Computed values

When chalcopyrite AgAlS$_2$ is calculated with r2SCAN, the a-axis lattice constant is 5.730 Å, the cell length c is 10.35 Å, the ρ is 3.891 g/cm3, the mean nearest-neighbour (NN) spacing is 2.336 Å and the minimum nearest-neighbour distance for Ag is 2.566 Å. In experiments on it, a = 5.72, c = 10.13 Å (chalcopyrite) and the density is 3.94 g/cm³ (chalcopyrite). When I$_2$Br [C2, no. 5] (+2% [010] uniaxial strain) is calculated with r2SCAN+D3(BJ), the a-axis lattice constant is 7.014 Å, the length of lattice vector b is 5.679 Å, the cell length c is 12.62 Å, the ρ is 4.528 g/cm3, the mean nearest-neighbour (NN) spacing is 2.760 Å and the distance from bromine to the closest atom in its first coordination shell is 2.716 Å. We ran r2SCAN on ZrRhPdCu [Pmmm] and found that its a-axis lattice constant is 3.672 Å, its length of lattice vector b is 3.931 Å, its cell length c is 4.172 Å, its ρ is 10.04 g/cm3 and its mean nearest-neighbour (NN) spacing is 2.690 Å. When YInSc$_2$Te$_2$ [P4mm, no. 99] is calculated with r2SCAN, the a-axis lattice constant is 4.431 Å, the cell length c is 8.109 Å, the ρ is 5.724 g/cm3, the mean nearest-neighbour (NN) spacing is 3.037 Å, the distance from indium to the closest atom in its first coordination shell is 3.219 Å and the distance from In to its farthest first-shell neighbor is 3.982 Å. We ran r2SCAN on beta-Si3N4 [P63/m] and found that its a-axis lattice constant is 7.606 Å, its cell length c is 2.906 Å, its ρ is 3.201 g/cm3, its mean nearest-neighbour (NN) spacing is 1.732 Å, its distance from nitrogen to the closest atom in its first coordination shell is 1.729 Å and its distance from N to its farthest first-shell neighbor is 1.736 Å. Measurements on Si3N4 (P63/m) find a = 7.608, c = 2.911 Å (β) and a density of 3170 kg/m³ (β). We ran r2SCAN on Sc$_2$SbBi [P6$_3$/mmc, no. 194] (at 2 GPa) and found that its a-axis lattice constant is 4.167 Å, its cell length c is 13.71 Å, its ρ is 6.778 g/cm3, its mean nearest-neighbour (NN) spacing is 2.933 Å, its distance from bismuth to the closest atom in its first coordination shell is 2.996 Å and its distance from Bi to its farthest first-shell neighbor is 2.996 Å. When ordered MgSe$_{0.5}$Te$_{0.5}$ [I$\bar{4}$2d, no. 122] (+1.2% biaxial strain parallel to (001)) is calculated with r2SCAN, the a-axis lattice constant is 6.285 Å, the cell length c is 12.16 Å, the ρ is 3.528 g/cm3, the mean nearest-neighbour (NN) spacing is 2.647 Å, the distance from selenium to the closest atom in its first coordination shell is 2.598 Å and the distance from Se to its farthest first-shell neighbor is 2.598 Å. We ran r2SCAN on Be$_2$PN$_3$ [Cmc2$_1$, no. 36] and found that its a-axis lattice constant is 8.428 Å, its length of lattice vector b is 4.873 Å, its cell length c is 4.564 Å, its ρ is 3.225 g/cm3, its mean nearest-neighbour (NN) spacing is 1.660 Å and its distance from nitrogen to the closest atom in its first coordination shell is 1.607 Å. As measured, Be2PN3 (Cmc21) has a = 8.461, b = 4.878, c = 4.569 Å (powder X-ray diffraction, on the paper's own axes). We ran r2SCAN on Ca$_2$AgIn [P4/mmm, no. 123] (remark: doubtful: the k-mesh, or the interpolation on it, may be too coarse) and found that its a-axis lattice constant is 3.686 Å and its cell length c is 7.872 Å. When Ti6Al2N [Fm-3m] is calculated with r2SCAN, the a-axis lattice constant is 8.161 Å, the ρ is 4.340 g/cm3 and the mean nearest-neighbour (NN) spacing is 2.264 Å. We ran r2SCAN on SrCoF$_6$ [R$\bar{3}$m, no. 166] and found that its a-axis lattice constant is 7.131 Å, its cell length c is 6.866 Å, its ρ is 4.293 g/cm3, its mean nearest-neighbour (NN) spacing is 1.946 Å, its distance from fluorine to the closest atom in its first coordination shell is 1.846 Å and its distance from F to its farthest first-shell neighbor is 1.846 Å. When Ge2TeSe4S2 [C2] is calculated with r2SCAN+rVV10, the a-axis lattice constant is 6.305 Å, the length of lattice vector b is 11.01 Å, the cell length c is 6.221 Å, the ρ is 5.023 g/cm3, the mean nearest-neighbour (NN) spacing is 2.511 Å and the lattice parameter β (conventional cell) is 92.11 °. When WVS3Se [P3m1, no. 156] (biaxial ε_∥ = +0.5%, (0001) plane) is calculated with r2SCAN+D3(BJ), the a-axis lattice constant is 3.221 Å, the cell length c is 12.30 Å, the ρ is 6.158 g/cm3, the mean nearest-neighbour (NN) spacing is 2.405 Å, the distance from vanadium to the closest atom in its first coordination shell is 2.365 Å and the distance from V to its farthest first-shell neighbor is 2.368 Å. When Hf$_3$Se$_2$ [I4/mmm, no. 139] (+1% [110] uniaxial strain) is calculated with r2SCAN+D3(BJ), the a-axis lattice constant is 3.553 Å, the cell length c is 16.73 Å, the ρ is 10.90 g/cm3, the mean nearest-neighbour (NN) spacing is 2.732 Å, the distance from selenium to the closest atom in its first coordination shell is 2.706 Å and the distance from Se to its farthest first-shell neighbor is 2.839 Å. We ran r2SCAN on SnCSi [Imm2, no. 44] (+1.2% biaxial strain parallel to (001)) and found that its a-axis lattice constant is 3.567 Å, its length of lattice vector b is 3.736 Å, its cell length c is 15.64 Å, its ρ is 5.061 g/cm3, its mean nearest-neighbour (NN) spacing is 2.162 Å and its distance from carbon to the closest atom in its first coordination shell is 2.032 Å. We ran r2SCAN on Li2RaSiS4 [I-42m] and found that its a-axis lattice constant is 6.659 Å, its cell length c is 8.288 Å, its ρ is 3.581 g/cm3 and its mean nearest-neighbour (NN) spacing is 2.381 Å.